DFT results

crystal, symmetry, system, method, atomic volume [Å³/atom], experiment
NaTaSe2, P63/mmc, -, r2SCAN+rVV10, 20, -
MnRuO3, R-3, -, hybrid DFT (HSE06), 11, -
AgVP2Se6, P1, -, r2SCAN+rVV10, 23, AgVP2Se6 (C2): volume = 23.35 Å³/atom (diffraction)
Ti2Ta5Ga3C4, P63/mmc, -, DFT (r2SCAN), 14, -
Mg2Ni3O8, C2/m, no spin, r2SCAN+U, 10, -
BaTlSn, P63/mmc, -, DFT (r2SCAN), 36, -
MgMn2O4, P4122, -, DFT (r2SCAN), 10, MgMn2O4 (I41/amd): volume = 10.88 Å³/atom (diffraction)
post-perovskite NaNiF3, -, -, DFT-PBE, 12, "volume = 11.26 Å³/atom (293 K, diffraction)"
LiCu3O4, Pm-3n, -, DFT (r2SCAN), 10, -
(C4H8O2)(Cl2), C2/m, -, HSE06+D3, 10, -
KBi2O3Cl, P6mm, -, r2SCAN+rVV10, 26, -
ScOI, Pmmn, -, DFT (r2SCAN), 24, -